Simulation summary

Compound & Symmetry & Method & Remark & Result & experiment \\
\hline
aragonite calcium carbonate & - & HSEsol & - & calculated VBM–CBM gap 6.17 eV & - \\
beta-magnesium silicide & - & LAK & - & calculated smallest valence-to-conduction band separation at the same k-point 2.81 eV & smallest direct gap = 2.17 eV \\
OsSb2 (osmium diantimonide) & Pnnm, No. 58 & r2SCAN+rVV10 & - & formation energy per atom -0.06 eV/atom & formation enthalpy = -22.2 kJ/mol (powder, high-temperature direct synthesis calorimetry) \\
TiOCl & Pmmn & revPBE+D3 & - & isotropic modulus of rigidity 38.5 GPa; aggregate Young's modulus 91.3 GPa; polycrystalline Poisson's ratio ν 0.187; stiffness matrix element C11 155 GPa; stiffness matrix element C12 9.8 GPa; stiffness matrix element C13 21.0 GPa & - \\
ZnWO4 (zinc tungstate) & P2/c, No. 13 & PBEsol & - & high-frequency relative permittivity 5.43 & - \\
cubic elpasolite Cs2KMnF6 & - & RPBE & - & cell parameter a 9.474 angstrom & a = 9.067 Å (single crystal, single-crystal X-ray diffraction) \\
LiBa4Ga5Se12 & P-421c, No. 114 & vdW-DF-cx & - & volume 27.3 Å3/atom & volume = 27.35 Å³/atom (93 K, diffraction) \\
BaCuSF (barium copper sulfur fluoride) & P4/nmm, No. 129 & r2SCAN+rVV10 & - & cell parameter a 4.070 angstrom; c 9.013 angstrom & a = 4.123, c = 9.033 Å \\
Ca3Al2Si3O12 & Ia-3d & SCAN & - & isotropic modulus of rigidity 109 GPa; aggregate Young's modulus 271 GPa; polycrystalline Poisson's ratio ν 0.241; stiffness matrix element C11 332 GPa; stiffness matrix element C12 95.6 GPa; stiffness matrix element C13 95.6 GPa & shear modulus = 107 GPa (cubic garnet, single crystal, resonant ultrasound spectroscopy), Poisson's ratio = 0.24 (grossular, isotropic mean value for mineral), C11 = 321.7 GPa (grossular, garnet, single crystal, 298 K, 99 mol% grossular), C12 = 91.2 GPa (grossular, garnet, single crystal, 298 K, 99 mol% grossular) \\
Sn2P2Se6 (tin selenohypodiphosphate) & P21/c, No. 14 & PBEsol & - & calculated smallest valence-to-conduction band separation at the same k-point 1.34 eV & band gap = 1.73 eV (single crystal) \\
MnSn2 (manganese distannide) & I4/mcm, No. 140 & r2SCAN+rVV10 & in its own antiferromagnetic order & magnetization M 0.00 Bohr magnetons per atom & - \\
rutile magnesium fluoride & P42/mnm, No. 136 & MACE-MPA-0 (a learned potential that was trained on PBE), at its own relaxed structure and not DFT's & - & volume 11.4 Å3/atom & volume = 10.73 Å³/atom (diffraction) \\
Tl-2212 (Tl-2212) & - & LDA & - & Cu spin moment 0.00 Bohr magnetons & - \\
InN (indium nitride) & - & revTPSS & - & volume 15.7 Å3/atom & volume = 15.39 Å³/atom (diffraction) \\
LuCoC2 & Amm2, No. 38 & B3LYP & - & formation energy per atom -0.24 eV/atom & - \\
rock-salt calcium sulfide & Fm-3m, No. 225 & RPBE & - & formation energy per atom -2.08 eV/atom & formation enthalpy = -480 kJ/mol (298 K) \\